| Formula | Space group | Theory | Volume per atom [Å^3/atom] | measured |
|---|---|---|---|---|
| rhombohedral Ag2GeO6W | R3, #146 | r2SCAN meta-GGA | 13 | - |
| cubic Cl6Cs2MgMn | Fm-3m, #225 | r²SCAN+rVV10 | 26 | - |
| tetragonal BaHgIn2Pt | I4mm, #107 | r²SCAN+rVV10 | 26 | - |
| ScPdH | P4/mmm | r2SCAN meta-GGA | 13 | - |
| orthorhombic K2O2Zn | Ibam, #72 | r²SCAN+rVV10 | 16 | - |
| double perovskite Ba2MgMoO6 | - | r²SCAN+rVV10 | 13 | - |
| orthorhombic CaCs2Te2 | Ibam, #72 | r²SCAN+rVV10 | 49 | - |
| tetragonal ZnMoO4 (zinc molybdenum oxide) | I41md, #109 | r2SCAN meta-GGA | 11 | ZnMoO4 (P-1): volume 14.27 Å³/atom (diffraction) |